Simulation summary

Within Stillinger-Weber (force field), CdHgZn2Se4 (P3m1) (+1% biaxial strain in the (0001) plane) is found to have a strain-induced change in total energy of 1.860 meV/atom and an average in-plane normal stress (+ tensile, − compressive) of 1.183 GPa. Within SCAN, orthorhombic TaTi2IrO8 (No. 47) (remark: doubtful: it includes the strain energy of another functional's geometry) is found to have an E_form of -2.67 eV atom⁻¹. A sheet of TaSnSe4 was studied in GGA-PBE, where its cell parameter a equals 3.683 Å, its lattice constant b equals 6.828 Å, its mean NN distance equals 2.633 Å and its thickness d from the bottommost to the topmost atom equals 3.132 Å. Within GGA-PBE, MgCaO2 (R-3m) (-2% biaxial strain in the (11-20) plane) is found to have an electron effective mass m* of 0.36 m0. Within optB86b-vdW, VC (Fm-3m) (on the lattice of TaC) is found to have a density of states at the Fermi level of 0.812 states/eV per atom, a mean carrier speed at the Fermi energy of 3.527 10⁵ m/s and a largest single-site spin moment (m_max) of 0.000 μB. orthorhombic diniobium carbide (Nb2C) (No. 62) (+0.75% biaxial strain in the (001) plane) was studied in PET-OMAD-S (machine-learned potential), where its average volume per atom equals 13.9 Å3/atom. Within optB88-vdW+U, NaMoO2 (R-3m) is found to have a DOS near EF (about ±0.2 eV) of 0.284 states/eV per atom and a mean carrier speed at the Fermi energy of 6.115 10⁵ m/s. trigonal Hf3Ta2Se8Te2 (No. 156) (at 2 GPa) was studied in GGA-PBE, where its DOS near EF (about ±0.4 eV) equals 0.370 states/eV per atom. Within revPBE, PbSi4Ge5 (Cm) (remark: doubtful) is found to have a DOS near EF (about ±0.2 eV) of 0.056 states/eV per atom. Within PET-OMAD-S (machine-learned potential), trigonal BAl2AsSb2 (No. 156) is found to have a C44 of 30.20 GPa, a Hill-averaged Poisson ratio of 0.277, an empirical-model Hv of 5.204 GPa, a polycrystalline longitudinal elastic wave velocity vl of 4.938 km s⁻¹, an aggregate shear-wave velocity VS of 2.743 km s⁻¹ and a ΘD (elastic) of 319.1 K. Within GGA-PBE, a nanosheet of Hf4SeS7 is found to have an electron effective mass m* of 0.40 m0. Au4Ge3Si3 (P-6m2) was studied in rSCAN (remark: doubtful: it includes the strain energy of another functional's geometry), where its E_form equals 0.27 eV atom⁻¹. NbMoSe3S (P3m1) (-3% biaxial strain in the (0001) plane) was studied in LDA, where its density of states at the Fermi level equals 0.517 states/eV per atom. Within PET-MAD-S 1.6 (machine-learned potential), trigonal magnesium silicon nitride (MgSiN2) (No. 156) is found to have a B0 of 156 GPa. When MgSiN2 (Pna21) is measured, the bulk modulus is 184 GPa (powder). cubic VPt3 (No. 221) was studied in r²SCAN, where its average volume per atom equals 14.8 Å3/atom. In experiments on it, the volume is 14.49 Å³/atom (diffraction). Within GGA-PBEsol, rhombohedral Ti2NbTa2C5 (No. 160) (-3% uniaxial strain along [1-100], other dimensions held) is found to have a mean NN distance of 2.145 Å, a minimum first-shell distance around C of 2.115 Å and a largest C–ligand distance in the first coordination shell of 2.207 Å. Within PET-MAD-S 1.6 (machine-learned potential), HfZrN2 (C2/m) is found to have an average volume per atom of 11.8 Å3/atom. Within rev-vdW-DF2, SnGeO2 (P4/nmm) (+1.6% biaxial strain in the (001) plane) is found to have a lattice strain perpendicular to the (001) planes of -0.926 %. tetragonal YGaAl2N4 (No. 111) was studied in GGA-PBE, where its E_form equals -1.18 eV atom⁻¹. Within PET-OMat-S (machine-learned potential), hexagonal HfSiC2 (No. 186) is found to have a C44 of 22.03 GPa. MnRh (Pm-3m) was studied in LDA, where its magnetic moment per atom equals 1.97 μB per atom. Within PET-OMat-S (machine-learned potential), tetragonal MoTiCN (No. 123) is found to have a lowest optical-branch frequency at the BZ center (negative for an imaginary mode) of 76.39 1/cm. tetragonal lithium iron phosphate (LiFePO4) (No. 82) (spins alternating (110) planes) was studied in GGA-PBE, where its average volume per atom equals 12.4 Å3/atom. As measured, LiFePO4 (Pnma) has a volume of 10.40 Å³/atom (293 K, diffraction). Within B3PW91, cubic diamond (carbon) is found to have a calculated lowest direct bandgap of 7.459 eV. As measured, it has a smallest direct gap of 7.35 eV (diamond). Within HSE06@PBE, orthorhombic zirconium silicate (ZrSiO4) (No. 69) is found to have a calculated lowest direct bandgap of 5.951 eV. Within PET-OMat-S (machine-learned potential), ZrSi5C5Sn (P3) is found to have a lowest optical-branch frequency at the BZ center (negative for an imaginary mode) of 139.8 1/cm. tetragonal perovskite barium titanate (-0.5% uniaxial strain along [001]) was studied in GW (G0W0 from LDA), where its calculated Eg equals 3.39 eV. When BaTiO3 (P4mm) is measured, the band gap is 3.3 eV (n-type). Within r²SCAN, tetragonal CaOsO3 (No. 140) (remark: doubtful: it includes the strain energy of another functional's geometry) is found to have an E_form of -1.88 eV atom⁻¹. Within GGA-PBEsol, wurtzite indium nitride (No. 186) (-0.5% uniaxial strain along [0001]) is found to have a lowest optical-branch frequency at the BZ center (negative for an imaginary mode) of 83.94 1/cm. rhombohedral LaAlO3 (R-3c) (at 3 GPa) was studied in GGA-PBEsol, where its cell parameter a equals 5.326 Å, its lattice parameter c equals 12.98 Å, its crystallographic density Dx equals 6.681 g/cm³ and its mean NN distance equals 2.007 Å. As measured, LaAlO3 (perovskite, R-3c) at ambient pressure has a = 3.778 Å (pseudocubic one-formula cell). As measured, LaAlO3 (pseudocubic perovskite, R-3c) at ambient pressure has a density of 6.51 g/cm³ (single crystal, 298 K). Cu3AsS4 (Pmn21) (-1.6% biaxial strain in the (001) plane) was studied in PET-MAD-S 1.6 (machine-learned potential), where its strain-induced change in total energy equals 4.788 meV/atom and its average in-plane normal stress (+ tensile, − compressive) equals -2.734 GPa. monoclinic In2ScAlN4 (No. 8) was studied in GGA-PBE (remark: doubtful), where its hole effective mass mh* harmonically averaged over directions equals 0.487 m0.